Computed values

HSE12s predicts that BiSbTi2 (#4) has a V/N of 20.1 Å^3/atom.

r2SCAN gives Bi substituting for Si (site 1 of 3) in PtNi2Si3 (R3m) (1 in 12) a substitution energy of 1.60 eV.

PET-OMat-S (machine-learned potential) gives a neutral copper-on-niobium antisite defect (CuNb) (next to 1 Cu and 13 Nb) in CuNb3 (#129) (32-atom cell, Cu-rich) an E_f of 0.71 eV.

optPBE-vdW predicts that In3LiNb4Ru8 (#221) has an electronic DOS in a window of about ±0.4 eV centered on the Fermi energy of 0.615 states/eV per atom and a NbRu2Li–NbRu2In mixing energy (Fm-3m endmembers as reference) of 15.12 meV atom⁻¹.

r2SCAN predicts that neutral hydrogen at an interstitial site (H_i) in Co4HfZn8 (#12) (26-atom cell) has an electronic DOS in a window of about ±0.4 eV centered on the Fermi energy of 0.453 states/eV per atom, a spin polarization around the Fermi energy of -19.39 %, a M_tot per cell of 11.24 Bohr magnetons and a highest spin moment of any atom of 1.530 Bohr magnetons.

optPBE-vdW predicts that a (10-10)-oriented Os2U surface (#194) (4.7 Å film) has an electronic DOS in a window of about ±0.2 eV centered on the Fermi energy of 2.130 states/eV per atom.

HSE06 gives a (100)-oriented Au3In2Pd4 surface (#12) (8.3 Å film) an electronic DOS in a window of about ±0.2 eV centered on the Fermi energy of 0.347 states/eV per atom.

r2SCAN predicts that a (110)-oriented N5Ti2V2Zr surface (#139) (6.4 Å film) has a work function of 3.01 eV.

r2SCAN+rVV10 gives Bi2FeO6Sn (#14) a highest spin moment of any atom of 3.535 Bohr magnetons.

HSE06 predicts that a (001)-oriented Ru2Si surface (#12) (21.7 Å film) has a work function of 4.42 eV.

HSE06 gives SrPt5 (P6/mmm) an electronic DOS in a window of about ±0.4 eV centered on the Fermi energy of 0.515 states/eV per atom.

r2SCAN+SOC predicts that a (100)-oriented Au5SrZn surface (#119) (7.1 Å film) (remark: doubtful: it includes the strain energy of another functional's geometry) has a surface energy σ of 0.91 J m⁻².

r2SCAN+SOC gives a cadmium substitutional on calcium (CdCa) in CaMgY2 (#99) (1 in 8) an electronic DOS in a window of about ±0.4 eV centered on the Fermi energy of 1.198 states/eV per atom.

HSE06 predicts that a (010)-oriented In2O5V surface (#63) (10.7 Å film) has an ionization energy of 5.02 eV.

PBEsol gives a calcium substitutional on titanium (CaTi) (6-fold site) in titanium monoxide (TiO) (#189) (1 in 18) a substitution energy of 0.72 eV.

MS-B86bl gives a neutral zirconium vacancy (VZr) in Ni2Zn3Zr (#191) (36-atom cell) an electronic DOS in a window of about ±0.4 eV centered on the Fermi energy of 0.620 states/eV per atom.

MS-PBEl gives an ultrathin sheet of Mo2S6Ti (#8) (2 layers) a CBM depth below vacuum of 5.92 eV.

HSE06 gives a (001)-oriented B3CV3 surface (#63) (7.4 Å film) an electronic DOS in a window of about ±0.2 eV centered on the Fermi energy of 0.334 states/eV per atom.

sX-LDA gives a sheet of Bi2Se2Te (remark: doubtful) an ionization energy of 5.97 eV.

Experimentally, undoped AgCd2GaS4 (Pmn21) has a band gap of 2.28 eV (single crystal, 297 K, optical absorption edge). HSE06 predicts that Al substituting for Cd in AgCd2GaS4 (Pmn21) (1 in 8) has a calculated largest energy gap near the Fermi level of 2.144 eV and a calculated gap between the highest occupied and lowest unoccupied levels of 0.000 eV.

r2SCAN gives a molybdenum substitutional on silicon (MoSi) in magnesium orthosilicate (Mg2SiO4) (#36) (1 in 6) a substitution energy of 3.28 eV.

PBEsol gives the (110) surface of La2Si2O7 (C2/m) (17.0 Å film) a CBM depth below vacuum of 1.45 eV.

PBEsol gives a film, in (10-10) orientation, of Al3NiSc3Si2 (about 11 Å thick (on the ordered crystal's own axes), with Mg for the outermost Sc) a mean distance to the closest neighbouring atom of 2.570 Å, an out-of-plane distance between the outermost atoms of 10.06 Å and a nearest-neighbor distance between a substituted site and the rest of the film of 2.641 Å.

vdW-DF-cx gives an iodine substitutional on selenium (ISe) in ordered CaSe0.25Te0.75 (#65) (1 in 4) (remark: doubtful: it includes the strain energy of another functional's geometry) a substitution energy of 1.06 eV.